HSE gives the neutral Ni self-interstitial in tetragonal As2BaNbNi (I-4m2) (25-atom supercell) a density of states N(E) averaged over approximately E_F ± 0.4 eV of 0.257 states/eV per atom.

r2SCAN+SOC predicts that trigonal InSr2Zn6 (P-3m1) has a heat of formation of -0.24 eV atom⁻¹.

PET-OMat-S+D3(BJ) (machine-learned potential) predicts that a neutral Sb-on-As antisite (site 2 of 3) in triclinic As3In6P2Sb (P1) (24-atom supercell, elemental reference states) has a formation enthalpy of 0.44 eV.

HISS gives a (11-20) slab of trigonal Al3Cu3Ir2 (P3m1) (10.4 Å thick layer) a density of states N(E) averaged over approximately E_F ± 0.2 eV of 0.313 states/eV per atom.

rVV10 gives Te replacing Br in monoclinic Br2ClY (C2/m) (1/16 substitution) an energy of substitution of 2.97 eV.

vdW-DF-C09 gives a neutral C-site vacancy (site 2 of 5) in trigonal C5Nb2Si3 (P3m1) (40-atom supercell) a density of states N(E) averaged over approximately E_F ± 0.4 eV of 0.366 states/eV per atom.

WC gives trigonal AlIn3N6Sc2 (P31m) (remark: doubtful: it includes the strain energy of another functional's geometry) an energy of mixing ΔE_mix (reference states: AlInN2 and ScInN2, both in space group P3m1) of -3.568 meV atom⁻¹.

r2SCAN-L gives the (110) surface of La3Pd2Au3 (Cmcm) (7.7 Å film) a work function of 3.06 eV.

r²SCAN predicts that Mg2Cd3Te5 (Cm) has a calculated widest DOS gap near the Fermi level E_F of 1.819 eV and a calculated E_LUMO − E_HOMO of 1.819 eV. Experiment gives Cd0.6Mg0.4Te (alloy, F-43m) a band gap of 2.35 eV (film, 5 K).

r2SCAN+D3(BJ)+SOC gives a neutral Pd-site vacancy in orthorhombic Ga2PdY (Cmcm) (32-atom supercell) a density of states N(E) averaged over approximately E_F ± 0.4 eV of 0.406 states/eV per atom.

HSE gives a (10-10) slab of rhombohedral AlGa2Pd4Sc (R-3m) (3.8 Å thick layer) a work function of 3.88 eV.

r²SCAN predicts that orthorhombic Nb2PtRh5 (Fmm2) (near configuration) (remark: doubtful: the average over energy may be far from the value at the Fermi level itself, and can even change the other way) has a density of states N(E) averaged over approximately E_F ± 0.4 eV of 0.570 states/eV per atom.

LDA gives Ta replacing Y in trigonal Ir2Mg3Y3Zn (P31m) (1/9 substitution) a density of states N(E) averaged over approximately E_F ± 0.4 eV of 0.668 states/eV per atom.

GGA-PBEsol gives monoclinic Al4As5In8P6Sb (Cm) a heat of formation of -0.25 eV atom⁻¹.

HSE predicts that tetragonal CuGe2PdSr (I-4m2) has a density of states N(E) averaged over approximately E_F ± 0.4 eV of 0.365 states/eV per atom.

GGA-PBEsol predicts that Ir substituting for Nb in wolframite-type ScNbO4 (P2/c) (1 in 4) has a total spin magnetic moment of the cell of 2 μB and a max. atomic spin moment m_s of 0.866 μB.

r²SCAN gives a (11-20) slab of rhombohedral Ca2Ga2Mg2Sr (R-3m) (7.3 Å thick layer) a work function of 3.23 eV.

r2SCAN+D3(BJ) gives a neutral Al-site vacancy (site 2 of 3) in monoclinic Al4BGa3N8 (Cm) (32-atom supercell, elemental reference states) (remark: doubtful) a formation enthalpy of 9.14 eV.

r²SCAN predicts that a (11-20) slab of trigonal AlGe2MgY (P3m1) (8.5 Å thick layer) has an ionization energy of 3.89 eV.

GGA-PBEsol gives tetragonal Ba3Lu2O6 (I4/mmm) a compression modulus of 97 GPa.

r²SCAN gives a (100) slab of tetragonal Au6CuIn2 (P4_2/mnm) (8.8 Å thick layer) a surface energy per unit area of 0.79 J/m^2.

r²SCAN gives a neutral K vacancy (site 3 of 3) in RbK3Ag2Sb2 (Pm) (32-atom cell) (remark: doubtful: the moment doesn't fit the electron count, so bands are partly filled on this k-mesh) a total spin magnetic moment of the cell of 0.759 μB and a max. atomic spin moment m_s of 0.142 μB.

vdW-DF-cx gives a neutral B-site vacancy (next to 1 As and 3 P) in trigonal AsB3P2 (P3m1) (24-atom supercell, elemental reference states) (remark: doubtful: it includes the strain energy of another functional's geometry) a formation enthalpy of 3.24 eV.

SevenNet-0 (machine-learned potential) gives Ti2FeIn (P4/mmm) a single-crystal elastic constant C44 of 26.58 GPa, a Voigt-Reuss-Hill Poisson ratio ν_VRH of 0.390, a longitudinal wave velocity of the polycrystalline aggregate of 4.989 km/s, a transverse elastic wave velocity in the polycrystal of 2.119 km/s and a Debye temperature from elastic wave velocities of 280.4 K.